Calculations on a sheet of WSO$_{6}$ with PBE+U yield a calculated band gap E$_{g}$ of 0.00 eV.

With DFT (PBE), we obtain for Hf3ZrO8 (Amm2) (+1.5% biaxial strain in the (001) plane, other dimensions held) a calculated band gap E$_{g}$ of 4.15 eV.

With r2SCAN+rVV10, we obtain for tetragonal PbGe$_{4}$S$_{5}$ (I4/mmm) a calculated band gap E$_{g}$ of 0.00 eV.

Calculations on trigonal Zn$_{2}$SSe (P3m1) (+1.5% equibiaxial strain in (0001)) with PBEsol+D3 yield a calculated band gap E$_{g}$ of 1.66 eV.

With HSE06@PBE, we obtain for monoclinic Ba$_{2}$BiSbO$_{6}$ (remark: doubtful: the step to a band edge, which was taken from another method's bands, may not hold here) a calculated band gap E$_{g}$ of 2.92 eV.

With hybrid DFT (HSE06), we obtain for Cu3AsS4 (P-43m) (remark: doubtful: the step to a band edge, which was taken from another method's bands, may not hold here) a calculated band gap E$_{g}$ of 1.29 eV. When Cu3AsS4 (Pmn21) is measured, the band gap is 1.24 eV.

Calculations on trigonal Sn$_{7}$Si$_{5}$ (P3m1) (at 1 GPa) with DFT (r2SCAN) yield a calculated band gap E$_{g}$ of 0.00 eV.

Calculations on monoclinic In$_{4}$GaAlAs$_{6}$ (Cm) with r2SCANh yield a calculated band gap E$_{g}$ of 0.91 eV.

With PBEsol+D3(BJ)+SOC, we obtain for monoclinic Ga$_{4}$Sb$_{3}$As (Cm) a calculated band gap E$_{g}$ of 0.00 eV. In the lab, GaAs0.25Sb0.75 (alloy, F-43m) shows a band gap of 0.68 eV (polycrystal, 300 K, optical).

Calculations on TiGeSi2O8 (P3m1) with AM05 yield a calculated band gap E$_{g}$ of 4.35 eV.

With hybrid DFT (HSE06), we obtain for double perovskite MoTiSr2O6 (Fm-3m, #225) (on the lattice of Sr2MnMoO6) a calculated band gap E$_{g}$ of 0.00 eV.

Calculations on trigonal Ga$_{3}$PAs$_{2}$ (P3m1) (lattice parameters set to Al$_{3}$PAs$_{2}$ values) with hybrid DFT (HSE06) yield a calculated band gap E$_{g}$ of 1.47 eV.

With DFT (r2SCAN), we obtain for orthorhombic Mg$_{3}$ZnO$_{4}$ (Cmmm) (+2.4% equibiaxial strain in (001)) a calculated band gap E$_{g}$ of 3.82 eV.

With PBE+D3, we obtain for tetragonal PbGeC$_{2}$ (P$\bar{4}$m2) (-2% [110] uniaxial strain) a calculated band gap E$_{g}$ of 1.10 eV.

Calculations on rhombohedral InBAsSb (R3m) with r2SCAN+rVV10 yield a calculated band gap E$_{g}$ of 0.00 eV.

With rVV10, we obtain for hexagonal InAlSn$_{4}$P$_{2}$ (P$\bar{6}$m2) a calculated band gap E$_{g}$ of 0.00 eV.